First-principles data

crystal; space group; case; method; calculated Eg [eV]; observed
rhombohedral SnTe (tin telluride); R-3m; two-dimensional crystal, layer count 1; HSEsol; 0.82; SnTe (ferroelectric distorted rock salt, 1 unit cell thick, Fm-3m): band gap = 1.5 eV (few layers, film, 0.63 nm, (001) face, 4.7 K, scanning tunneling spectroscopy)
rhombohedral YInAlGaO6; R3; -; PBEsol; 2.77; -
L10 AuCu; P4/mmm; -; PBE+D3(BJ); 0.00; -
B2 RhIn; -; -; PBEsol; 0.00; -
hexagonal InGaBiI (indium gallium bismuth iodide); P63mc; (10-10) facet, 8.8 Å thick film; PBE; 0.00; -
SiO2; -; thin (110)-oriented layer, thickness t ≈ 12 Å; LDA; 3.83; -
orthorhombic C; Fmmm; two-dimensional crystal, layer count 1; PBE0; 0.00; C (graphene, P6/mmm): band gap = 0.0 eV (monolayer)
monoclinic AlGa2B3N6; Cm; -; HSE03; 4.05; -
tetragonal ZrTaC2 (zirconium tantalum carbide); P4/mmm; -; RPBE; 0.00; -
SrCaOsH6; F-43m; (110) surface, 5.2 Å film; HSE06@PBE; 3.15; -
monoclinic ZrO2; P21/c; -; PBEsol; 3.60; band gap = 5.5 eV
orthorhombic WMoS2O2; Cmmm; -; PBEsol; 0.00; -
tetragonal ordered BeTe0.5Se0.5; P-4m2; -; PBE+D3(BJ)+SOC; 1.89; -
tetragonal SnO; -; two-dimensional crystal, 4-layer-thick film; PBEsol; 0.24; SnO (P4/nmm): optical gap = 4.2 eV (nanostructure, 1 layer, electron energy-loss onset)
Sr2ZrPbO6; Fm-3m; -; PBEsol; 2.67; -
CsSi; Cmcm; (001) surface, 5.8 Å film; AM05; 0.00; -